1. MgCu2-type Al2Tm: DFT-PBEsol unit cell dimension a 7.782 Å; vs experimental value: a = 7.774 Å (powder XRD)
2. Cu2AgPS4 (space group Pmn2_1, #31), Pd_Cu center, doped with 12.5% palladium: DFT (r2SCAN) unit cell dimension a 7.612 Å, length of lattice vector b 6.282 Å, length of lattice vector c 6.236 Å, ΔV_atom/V_atom 0.909 %